First-principles data

Crystal, Space group, Case, Functional, Remark, Result, experiment
Ca6ZrSe8, Fm-3m, -, r2SCAN, -, mh* (harmonic average over directions) 0.533 m₀, -
CsIBr2, R-3m, -, PBEsol+D4, -, calculated VBM–CBM gap 1.72 eV, -
N, C2221, at 3 GPa, HSE06+D3, doubtful: two programs disagree under rVV10, unit cell dimension a 3.658 Å; c-axis lattice parameter 6.104 Å; minimum first-shell coordination distance d_min of N 1.101 Å; maximum distance from N to its first-shell neighbors 1.101 Å; ΔV/V0 -25.96 %, -
AuAlS2, R-3m, -, PET-OMAD-S (machine-learned potential), -, bulk modulus B0 85 GPa, -
Al5P2As2Sb, R3m, -, PBE0, -, cell volume per atom 23.1 A^3/atom, -
Ga5AlAs4Sb2, Pmm2, -, PBEsol, -, bulk modulus B0 62 GPa, -
BaSr2CaSe4, P2/m, -3% uniaxial strain along [100], HSE06, -, calculated VBM–CBM gap 2.82 eV, -
Mg3HfTi2Ir3Al3, Imm2, -, PBEsol, doubtful, mean electronic dielectric constant ε∞ 20.13; polarization-averaged long-wavelength refractive index 4.487, -
CrAl, Pm-3m, -, r2SCAN, not the ground state, calculated VBM–CBM gap 0.00 eV, -
Ga2Se2Te, I41md, -1.5% biaxial strain in the (110) plane, HSE06, -, unit cell dimension a 7.345 Å; c-axis lattice parameter 10.74 Å; mass density 4.874 g/cm3; mean NN distance 2.450 Å; minimum first-shell coordination distance d_min of Se 2.420 Å; maximum distance from Se to its first-shell neighbors 2.476 Å, "unstrained Ga2Se2Te (I41md): a = 7.261, c = 10.72 Å (diffraction)"
AgCuAl2Te4, I-4, "+3% biaxial strain in the (100) plane, other dimensions held", HSE06, -, calculated minimum direct band gap 1.791 eV, -
Ag2SiTe3, Cm, -, PBEsol, -, cell volume per atom 29.5 A^3/atom, -
MnCo2CuN, P4/mmm, -, HSE06, -, formation energy -0.16 eV/atom, -
ZnSiN2, R-3m, +2.4% uniaxial strain along [0001], PBEsol, without LO-TO splitting, highest optical phonon frequency at Γ 706 cm-1, -
Sn2HfS3Se3, P3m1, -, HSE06+D3(BJ), -, min. optical phonon freq. at Γ (imag. as negative) 23.08 cm-1, -
Rb4RuO4, C2/m, +2.25% shear strain between [100] and [010], SCAN+rVV10, -, net spin moment 0.22 μ_B/atom, -
Ti6CN5, P-31m, -, r2SCAN, -, electronic density of states near the Fermi level (within about 0.4 eV) 0.326 states/eV per atom, -
TiRh5, Cmmm, -1% uniaxial strain along [001], PBEsol, -, cell volume per atom 13.6 A^3/atom, -
Zn2GaAl3O8, R-3m, -1.2% biaxial strain in the (0001) plane, r2SCAN, -, unit cell dimension a 5.667 Å; c-axis lattice parameter 14.31 Å; mass density 5.124 g/cm3; mean NN distance 1.914 Å; minimum first-shell coordination distance d_min of Zn 1.938 Å; maximum distance from Zn to its first-shell neighbors 1.956 Å, -
LiAu2ZnAl, P3m1, -, HSE06, without LO-TO splitting, highest optical phonon frequency at Γ 418 cm-1, -
In2Al2P3As, P-4m2, -1.5% uniaxial strain along [110], GLLB-SC, -, calculated VBM–CBM gap 2.06 eV, -
CaLaYAg, P4mm, -, PBEsol, -, min. optical phonon freq. at Γ (imag. as negative) 68.09 cm-1; phonon-limited basal-plane resistivity at room temperature 71.41 uOhm cm; e-ph resistivity at room temperature (I ∥ c) 186.1 uOhm cm; electron-phonon interaction constant lambda 0.552; electron mean free path at room temperature 2.532 nm, -
CaNi2P4, I4/mmm, -, PBEsol, -, cell volume per atom 16.1 A^3/atom, -
Ba3MgO, Pm-3m, -, PBEsol, -, electronic density of states near the Fermi level (within about 0.4 eV) 0.954 states/eV per atom, -